ordered In₀.₂Ga₀.₆Al₀.₂Sb(010) surface in No. 8, d_slab = 6.6 Å | PBEsol | EA 4.7 eV
YCoAl₅ in No. 123 | r2SCAN | lattice parameter along the a axis 4.180 angstrom | lattice constant c 6.836 angstrom
SrNi₄P₂(100) surface in No. 65, d_slab = 9.7 Å | PET-OMat-S (machine-learned potential) | γ_surf 1.3 J m-2
Co₁₂NiPd₃ in No. 187 | PBEsol | magnetization M 1.3 μB/atom
RhPt₂Sn₄ in No. 12 | HISS | volume 20 Å³/atom
Mn₂AgAl₃ in No. 123 | PBEsol | bulk modulus B_0 129 GPa
Sc₅As₂Se₂ in No. 64, vanadium replacing scandium (next to 4 As and 2 Se), site fraction 1/20 | r²SCAN+SOC (remark: doubtful: it includes the strain energy of another functional's geometry) | substitution energy E_sub 1.4 eV
CuAu5Sn4, (110) film, about 12 Å thick, with Si for the outermost Sn | HSE06 | work function Φ 4.5 eV
Ca₄GeTe₃S₂ in No. 1 | TPSS | E_form -1.5 eV/atom
chalcopyrite MgSiAs2 in I-42d, Fe substituting for Mg, 1 in 10 | HSE06 | calculated max. energy gap near E_F 1.664 eV | calculated gap between the highest occupied and lowest unoccupied levels 1.664 eV | total spin magnetic moment of the cell 4 μ_B | largest on-site spin moment 3.553 μ_B [lab value: undoped MgSiAs2 (I-42d): band gap 1.83 eV]
AgSn₂As₃ in No. 9, indium replacing tin (InSn) (site 2 of 2), site fraction 1/12 | r2SCAN | lattice parameter along the a axis 7.394 angstrom | b-axis length 12.91 angstrom | lattice constant c 7.367 angstrom | average distance from the dopant site to its 4 nearest neighbors 2.648 angstrom | volume change per atom -0.229 %
Fe₅Co₃(100) surface in No. 139, d_slab = 4.0 Å | PBEsol+DMFT | largest local d moment surviving at long times in the paramagnet 2.573 μ_B | max. instantaneous d moment 2.782 μ_B
2H-Si₀.₅Ge₀.₅ | r2SCAN | lattice parameter along the a axis 3.904 angstrom | lattice constant c 6.453 angstrom | crystal density 3.928 g/cc | mean nearest-neighbour distance 2.396 angstrom | average distance d_avg from Ge to the 4 nearest atoms 2.400 angstrom
Ca₅Ir₃S₉O₃ in No. 189 | PBEsol | crystal density 4.745 g/cc | mean nearest-neighbour distance 2.305 angstrom | lattice parameter along the a axis 11.34 angstrom | lattice constant c 3.497 angstrom | average distance from O to the nearest atom 2.170 angstrom | average distance from S to the nearest atom 2.329 angstrom
M-yttrium orthoniobate, gallium replacing niobium (GaNb), site fraction 1/4 | HSE06 | lattice parameter along the a axis 7.073 angstrom | b-axis length 10.99 angstrom | lattice constant c 5.094 angstrom | average distance from the dopant site to its 4 nearest neighbors 1.882 angstrom | volume change per atom 0.250 %
PtPd₂Te₃Se₃ in No. 146 | r²SCAN+D3(BJ) | E_form -0.4 eV/atom
Au₂Bi₂O₂SeS in No. 74 | PBEsol | volume 19 Å³/atom
ordered Ga₀.₇₅Al₀.₂₅P₀.₆₂₅Sb₀.₃₇₅ in No. 160 | PET-OMAD-S (machine-learned potential) | bulk modulus B_0 65 GPa
ScNi, (110) film, about 9 Å thick, with Pt for the outermost Ni | PBEsol | mean nearest-neighbour distance 2.685 angstrom | thickness t measured between outermost atomic centres 6.982 angstrom | nearest-neighbour distance from a substitution site to the rest of the slab 2.651 angstrom
thortveitite-type cobalt(II) pyroarsenate | PBEsol (remark: doubtful: it relaxed to a cell whose proportions differ from the given one's by over 8%) | magnetization M 0.5 μB/atom
Sn3Ge2Si3 in P3m1, neutral Si-on-Sn antisite (site 2 of 3), 32-atom cell | r2SCAN | average nearest-neighbor outward relaxation at the defect site -0.159 angstrom | largest host-atom relaxation distance 0.187 angstrom
CuGaAl(100) surface in No. 129, d_slab = 10.2 Å | HSE06 (remark: doubtful) | work function Φ 4.5 eV
Ta₄W₄Mo₃(100) surface in No. 12, d_slab = 14.3 Å | r2SCAN | calculated bandgap 0.0 eV
CoNiInSb(100) surface in No. 4, d_slab = 4.9 Å | HSE06 | magnetization M 0.5 μB/atom
Y₂Au₄Zn₅ in No. 69, neutral zinc vacancy (VZn) (site 1 of 3), 33-atom supercell, referenced to the pure elements | r2SCAN | energy of formation 1.1 eV
Co₈NiPt₂ in No. 8 | r²SCAN+rVV10 | magnetization M 1.5 μB/atom
HfZrAsP in P-3m1 | HSE06 | DOS near E_F (about ±0.4 eV) 0.219 states/eV per atom
Hf₂TiC₂(001) surface in No. 12, d_slab = 11.7 Å | PET-OMat-S (machine-learned potential) | γ_surf 1.8 J m-2
AuIn₄Sb(112̄0) surface in No. 166, d_slab = 4.6 Å | HSE06 | calculated bandgap 0.0 eV
Ni₅AlSe₂ in No. 139 | rev-vdW-DF2 | volume 15 Å³/atom
RhAsTe, (001) surface slab, around 12 Å in thickness | LDA | EA 4.9 eV
Mg₃S₂Se(010) surface in No. 71, d_slab = 13.2 Å | PBEsol | EA 3.0 eV